First-principles data

Formula, Symmetry, System, Functional, Remark, Result, expt.
ScFeCl6, -, sheet, DFT (PBEsol), -, largest local spin magnetic moment μ_spin 3.843 Bohr magnetons, -
NbPCl, P-6m2, at 6 GPa, PBE+D3(BJ), -, length of lattice vector a 3.181 Å; c 23.09 Å; crystallographic density Dx 5.230 g/cm³; ⟨dNN⟩ 2.472 Å; minimum distance from Nb to its nearest neighbors 2.413 Å; maximum distance from Nb to its first-shell neighbors 2.514 Å, -
NbV2TiO8, No. 12, -, HSE03, -, magnetization M 0.2 μ_B/atom, -
Al5Cu2Ni3, No. 123, "+3% uniaxial strain along [110], other dimensions held", WC, "doubtful: the k-mesh, or the interpolation on it, may be too coarse", mean density of states in a window of roughly ±0.2 eV centred on EF 0.279 states/eV per atom, -
Pb3Sn3Si2, No. 25, -, DFT (PBEsol), -, maximum distance from Pb to its first-shell neighbors 2.967 Å, -
ZrTe2O8, -, freestanding sheet, r2SCAN meta-GGA, -, computed Eg^dir 3.409 eV, -
AlSb, P63/mmc, -, PET-MAD-S 1.6 (machine-learned potential), -, atomic volume 28 A^3/atom, AlSb (F-43m): volume = 28.86 Å³/atom (diffraction)
AlB3N4, No. 38, at 1.5 GPa, DFT-LDA, doubtful, hole eff. mass (directional harmonic avg.) 1.319 m0, -
sulvanite-type TaCu3Se4, -, +2.4% uniaxial strain along [111], r²SCAN+D3(BJ), -, lowest optical phonon frequency at Γ (imaginary shown as negative) 74.11 cm⁻¹; average high-frequency dielectric constant 6.747; long-wavelength index of refraction (isotropic average) 2.598; ne − no 0.024, -
MoS2, -, "freestanding sheet, -1.6% uniaxial strain in its plane, at right angles to a shortest lattice vector", DFT-LDA, -, valence band maximum below the vacuum level 6.1 eV, -
Cd4SnSTe4, No. 160, on the lattice of SnGe4STe4, rev-vdW-DF2, -, ⟨dNN⟩ 2.967 Å; average of the 6 shortest interatomic distances from the Cd site 3.001 Å, -
AlGaAg2O4, No. 187, -, MACE-MPA-0 (machine-learned potential), -, compression modulus 148 GPa, -
BaSrHfZrO6, Pmmm, -, SevenNet-0 (machine-learned potential), -, atomic volume 15 A^3/atom, -
SnHfSi2O8, P3m1, -, PBE0@PBE, -, computed band gap 5.6 eV, -
cubic WO3, -, -1% biaxial strain in the (001) plane, PET-OMat-S (machine-learned potential), -, atomic volume 14 A^3/atom, unstrained WO3 (P21/c): volume = 13.24 Å³/atom (diffraction)
SnZnN2, No. 156, -, DFT-LDA, -, lowest optical phonon frequency at Γ (imaginary shown as negative) 91.94 cm⁻¹, -
orthorhombic SnAg8Se6, -, +5.4% shear strain between [010] and [001], DFT (PBE), doubtful: the gap is so narrow that the bands may be crossed or inverted, computed band gap 0.1 eV, "unstrained SnAg8Se6 (Pmn21): band gap = 0.8 eV (powder, optical absorption)"
NiCoFe, No. 156, -, DFT (PBE), -, magnetization M 1.6 μ_B/atom, "Fe0.333Co0.333Ni0.333 (alloy, Fm-3m): saturation moment per atom = 1.702 μB (5 K, SQUID magnetometry)"
Ga4N2PAs, No. 156, +2.25% uniaxial strain along [0001], DFT-LDA, -, atomic volume 16 A^3/atom, -
WMoSe4, -, "sheet, +1% biaxial strain in its plane", DFT (PBEsol), -, ⟨dNN⟩ 2.525 Å; thickness between the outermost atoms 3.314 Å; minimum distance from W to its nearest neighbors 2.523 Å; maximum distance from W to its first-shell neighbors 2.528 Å, -
Zr2SrBaO6, No. 225, -, MACE-MPA-0 (machine-learned potential), -, atomic volume 15 A^3/atom, -
MnZnTe2, P-6m2, -, MACE-MPA-0 (machine-learned potential), -, atomic volume 30 A^3/atom, -
Zn4SeTe3, No. 160, -, PET-OMAD-S (machine-learned potential), -, compression modulus 51 GPa, -
LiBiI4, Imma, +1% biaxial strain in the (001) plane, r2SCAN meta-GGA, -, length of lattice vector a 8.718 Å; unit-cell parameter b 8.935 Å; c 12.20 Å; crystallographic density Dx 5.058 g/cm³; ⟨dNN⟩ 3.048 Å; minimum distance from Bi to its nearest neighbors 3.064 Å, -